DFT-PBEsol gives perovskite lanthanum lutetium oxide (under biaxial strain of -2.4% in the (100) plane) a hole mass (harmonic mean over directions) of 1.093 m_e, an energy relative to the unstrained cell of 14.09 meV/atom and a mean in-plane stress, positive in tension of -6.502 GPa.

PET-OMat-S (machine-learned potential) predicts that Ta (tantalum) [Fm-3m] has a volume of 19 Å³ per atom. As measured, Ta (P-421m) has a volume of 18.44 Å³/atom (295 K, diffraction).

DFT-HSE06 gives NaLi2AcP2 [P-3m1] (uniaxial strain ε = +1.6% along [0001]) a volume of 20 Å³ per atom.

DFT-r2SCAN predicts that Cu3Pt3NiSn [Amm2] has a density of 14.14 g/cm³, a mean distance to the nearest neighbour of 2.624 Å, a lattice constant a of 3.647 Å, a lattice constant b of 7.812 Å, a lattice constant c of 7.858 Å and a mean distance from the Cu site to its 12 nearest neighbours of 2.702 Å.